Computed values

[HSEsol] AgAlTe2 (I-42d), +3% biaxial strain in the (100) plane, other dimensions held: calculated smallest direct gap = 1.756 eV [measured: unstrained AgAlTe2 (I-42d): band gap 2.35 eV]
[GGA-PBEsol] LiHTe (Pmc21): calculated smallest direct gap = 1.865 eV
[HSE] K2LiAs (Cmcm, #63): calculated smallest direct gap = 1.511 eV
[GGA-PBEsol] Ca3WO6 (P21/c, #14), under biaxial strain of +1% in the (100) plane: calculated smallest direct gap = 3.368 eV
[rev-vdW-DF2] GeBr3 (R-3, #148), in the GeI3 lattice: calculated smallest direct gap = 2.434 eV
[r2SCAN+rVV10] monoclinic benzene (C6H6) (P21/c), at 1 GPa: calculated smallest direct gap = 4.554 eV
[evGW0@r2SCAN] Sn3Si3N8 (C2, #5), uniaxial ε_[001] = +1.5%, ε⊥ = 0: calculated smallest direct gap = 3.010 eV
[OFR2] TlRbLa2O4 (P-6m2, #187): calculated smallest direct gap = 2.280 eV
[DFT-LDA] SrHfSb2O8 (P-3m1): calculated smallest direct gap = 2.294 eV
[evGW0@r2SCAN] TlVF8 (Amm2), +2% uniaxial strain along [001], other dimensions held: calculated smallest direct gap = 5.632 eV
[evGW0@r2SCAN] cyclododecasulfur (S), under biaxial strain of -3% in the (001) plane: calculated smallest direct gap = 3.722 eV
[HSE03] α-rhombohedral B, ε_[11-20] = -0.8%, uniaxial: calculated smallest direct gap = 2.183 eV, mh* (harmonic average over directions) = 0.268 mₑ [measured: B (amorphous): smallest direct gap 1.38 eV (film, from spectral dependence of imaginary permittivity, optical constants); unstrained B (β-rhombohedral, R-3m): hole mass 1.8 m_e]
[GGA-PBEsol] Ba2PbTeO6 (C2/m, #12) (remark: doubtful: two programs disagree under PBEsol): calculated smallest direct gap = 2.392 eV
[evGW0@r2SCAN] Y6ScInN8 (P2/m), -1.6% uniaxial strain along [100]: calculated smallest direct gap = 1.071 eV
[MS-PBEl] Na3AlF6 (I4/mmm, #139): calculated smallest direct gap = 5.919 eV
[DFT-LDA] InGaMgO4 (R3m): calculated smallest direct gap = 2.397 eV
[r2SCAN+D3(BJ)] In7GaSe5S3 (P3m1, #156), pressure: 1.5 GPa: calculated smallest direct gap = 0.802 eV
[mBJ] Hf2GeSiO8 (P-4m2, #115), under biaxial strain of +1.5% in the (001) plane: calculated smallest direct gap = 4.697 eV
[HSE06+D3(BJ)] La2S2Se (R-3m, #166): calculated smallest direct gap = 3.662 eV
[B1WC] Ba3SrGe2O6 (P-3m1, #164), under biaxial strain of -1% in the (10-10) plane: calculated smallest direct gap = 3.225 eV
[r²SCAN] MgZnMo2N4 (P-3m1, #164): calculated smallest direct gap = 1.976 eV
[DFT-LDA] alpha-Ga2O3, under biaxial strain of +2.4% in the (10-10) plane: calculated smallest direct gap = 2.543 eV [measured: unstrained Ga2O3 (corundum, R-3c): smallest direct gap 5.32 eV]
[PBE0] ZnAl3AsSe4 (P1): calculated smallest direct gap = 3.977 eV
[TASK] K2CuAuCl6 (I4/mmm) (remark: doubtful: the result may owe much to the strain of another method's geometry): calculated smallest direct gap = 0.565 eV
[SOGGA11] Ag3Zn6Ga2BO12 (I222, #23), under biaxial strain of +0.75% in the (010) plane: calculated smallest direct gap = 0.185 eV
[GGA-PBEsol] Cu2ZrTe3 (Imm2, #44), pressure: 2 GPa: calculated smallest direct gap = 0.372 eV
[HSE] AlB6As7 (R3, #146): calculated smallest direct gap = 2.959 eV
[DSH] C6H22Cl4N2Sn (P-1): calculated smallest direct gap = 7.706 eV
[r2SCANh] Ag15P4S16Cl3 (I-43d, #220), under biaxial strain of -1.5% in the (110) plane: calculated smallest direct gap = 2.510 eV
[vdW-DF2] CuAgCrO4 (I-4, #82): calculated smallest direct gap = 0.437 eV
[HSE] Ba5SrTi4O14 (Amm2, #38), ε_[001] = +0.5%, uniaxial: calculated smallest direct gap = 3.376 eV
[SOGGA] Mg5ZnS2Te4 (P3m1, #156): calculated smallest direct gap = 1.507 eV